First-principles data

Experiment gives unstrained MgO (rocksalt, Fm-3m) a highest zone-centre phonon of 401 cm⁻¹ (powder, IR absorption). According to DFT-PBEsol, wurtzite magnesium oxide ((11-20)-plane biaxial strain: +3%) (remark: without LO-TO splitting) has a top optical phonon of 514 cm⁻¹.

As measured, WS2 (P63/mmc) has a highest zone-centre phonon of 438 cm⁻¹ (at 300 K, by infrared reflectance, on a pressed pellet). According to PBE+D3(BJ), tungsten disulfide (WS2) in P63/mmc, hexagonal (+1.5% strain along [1-100], no Poisson relaxation) (remark: without LO-TO splitting) has a top optical phonon of 434 cm⁻¹.

At the PET-OMat-S (machine-learned potential) level, MoN3Sc in P4mm, tetragonal (remark: without LO-TO splitting) shows a top optical phonon of 904 cm⁻¹.

According to DFT-PBEsol, a 2D sheet of tantalum disulfide (TaS2) (remark: without LO-TO splitting) has a top optical phonon of 394 cm⁻¹.

According to DFT-PBE, Co4PSb3Zr4 in P-43m, cubic (remark: without LO-TO splitting) has a top optical phonon of 262 cm⁻¹.

Experiment gives Si0.5Ge0.5 (diamond-type random alloy, Fd-3m) a highest zone-centre phonon of 490 cm⁻¹ (film, 300 K, Raman scattering). According to PBE+rVV10L, zinc-blende SiGe in F-43m (-1.2% biaxial strain in the (110) plane) (remark: without LO-TO splitting) has a top optical phonon of 412 cm⁻¹.

Measurements on Te (crystalline tellurium (helical chains), P3121) at ambient pressure find a highest zone-centre phonon of 144 cm⁻¹ (Raman spectroscopy). According to PBE+D3(BJ), tellurium-I (P = 4.5 GPa) (remark: without LO-TO splitting) has a top optical phonon of 131 cm⁻¹.

At the DFT-PBE level, TiW in Pm-3m, cubic (remark: without LO-TO splitting) shows a top optical phonon of 239 cm⁻¹.

At the Stillinger-Weber (force field) level, ZnHg5S6 in Pm (remark: without LO-TO splitting) shows a top optical phonon of 418 cm⁻¹.

According to Stillinger-Weber (force field), HgZnTe2 in R3m (+1% biaxial strain in the (0001) plane) (remark: without LO-TO splitting) has a top optical phonon of 264 cm⁻¹.

According to WC, GeO4Si in Cmmm, orthorhombic (remark: without LO-TO splitting) has a top optical phonon of 869 cm⁻¹.

According to DFT-PBE, O6TiZr2 in Immm, orthorhombic (P = 1.5 GPa) (remark: without LO-TO splitting) has a top optical phonon of 645 cm⁻¹.

At the DFT-PBE level, AlGaSb2 in R3m, rhombohedral (remark: without LO-TO splitting) shows a top optical phonon of 307 cm⁻¹.

As measured, unstrained SnO2 (rutile, P42/mnm) has a highest zone-centre phonon of 777 cm⁻¹ (single crystal, B2g mode). At the PET-OMat-S (machine-learned potential) level, rutile SnO2 in P42/mnm (-1.5% biaxial strain in the (001) plane) (remark: without LO-TO splitting) shows a top optical phonon of 729 cm⁻¹.

At the PET-OMAD-S (machine-learned potential) level, Al8As7P in Pm, monoclinic (remark: without LO-TO splitting) shows a top optical phonon of 414 cm⁻¹.

At the DFT (LDA) level, CdCl8Li6 in Fm-3m, cubic (remark: without LO-TO splitting) shows a top optical phonon of 401 cm⁻¹.